Simulation summary

Crystal & Symmetry & Case & Theory & Remark & Computed energy gap [eV] & lab value \\
\hline
AgNCO & R3m, No. 160 & - & DD-RSH-CAM & - & 5.27 & - \\
Ti2HfC & Cmmm, No. 65 & - & DFT (r2SCAN) & - & 0.00 & - \\
BiNaS2 & P4/mmm, No. 123 & - & DFT (LDA) & - & 0.00 & BiNaS2 (alloy, Fm-3m): band gap 1.4 eV (nanostructure, optical absorption) \\
Pb4SbAsBr2 & I-4m2, No. 119 & under biaxial strain of +1.5% in the (001) plane & revTPSS & - & 0.00 & - \\
BaGe3O4 & P-62c & +2.4% biaxial strain in the (10-10) plane & SCAN & - & 2.59 & - \\
C4O6 & P2_1/c, No. 14 & - & HSE06+D3(BJ) & - & 4.94 & - \\
ordered Ta0.5Nb0.5Al3 & Cmmm, No. 65 & - & hybrid DFT (HSE06) & - & 0.00 & - \\
A15 IrTi3 & - & - & DFT (r2SCAN) & - & 0.00 & band gap 0 eV (a metal, no gap) \\
ordered Hf1.5Zr0.5Sb2O & Amm2, No. 38 & - & vdW-DF3-opt1 & - & 0.00 & - \\
CdAlPt4Ca4 & Pmmm, No. 47 & - & DFT (r2SCAN) & - & 0.00 & - \\
InB3N2P2 & - & sheet & hybrid DFT (HSE06) & - & 1.81 & - \\
PbZnPt3Sb & Amm2, No. 38 & - & hybrid DFT (HSE06) & - & 0.00 & - \\
C12H12Cl4AgN2 & P-1 & - & HSE06+D3(BJ) & doubtful: a missing or small moment may come from starting with too little spin, or none & 0.00 & - \\
zinc-blende InSb & F-43m, No. 216 & - & DFT (PBEsol) & - & 0.00 & band gap 0.18 eV (zincblende, 298 K) \\
In2NiZr6 & P-62m, No. 189 & - & DFT (r2SCAN) & - & 0.00 & - \\
Ru7Si2O12 & C2/c, No. 15 & constrained to the Fe7Si2O12 lattice & DFT (PBEsol) & - & 0.00 & - \\
CuLi7 & C2/m, No. 12 & - & HSEsol & - & 0.00 & - \\
ZnZr6Sb2 & P-62m, No. 189 & at 2 GPa & DFT (PBEsol) & - & 0.00 & - \\
Zn3STe2 & C222, No. 21 & under biaxial strain of -1.5% in the (001) plane & DFT (r2SCAN) & - & 0.80 & - \\
GaZnCu2Te4 & C2, No. 5 & - & hybrid DFT (HSE06) & - & 0.00 & - \\
Hf2Ag2ZnF14 & C2/m & at 2.5 GPa & DFT (PBEsol) & - & 0.31 & - \\
AlIrLa & P-62m, No. 189 & - & HSEsol & - & 0.00 & - \\
PbTi2GeO6 & Fm-3m & at 8 GPa & evGW@r2SCAN & - & 3.44 & - \\
ordered CdPb2I5.5Br0.5 & Pm, No. 6 & constrained to the Sr2Pb4I11Br lattice & hybrid DFT (HSE06) & - & 2.62 & - \\
C6H9N3Te2 & P2_1, No. 4 & - & SCAN0 & - & 2.66 & - \\
PbCdTeO6 & P312, No. 149 & - & DFT (PBEsol) & - & 0.00 & - \\
AlCdAgTe3 & Cm, No. 8 & - & AM05 & - & 0.43 & - \\
chalcopyrite GaCuTe2 & - & under uniaxial strain of -1.5% in the [100] direction & DFT (PBEsol) & - & 0.34 & unstrained GaCuTe2 (I-42d): band gap 1.2 eV \\
In4N3P & Cc, No. 9 & - & DFT (r2SCAN) & - & 0.00 & - \\
Y5O7 & C2/m, No. 12 & under uniaxial strain of +4.5% in the [010] direction & HISS & - & 0.00 & - \\
Ba2Bi2O5 & P21/c & +1.5% uniaxial strain along [010], other dimensions held & r2SCANh & - & 2.94 & - \\
Cu7Pd3 & C2/m, No. 12 & - & DFT (r2SCAN) & - & 0.00 & - \\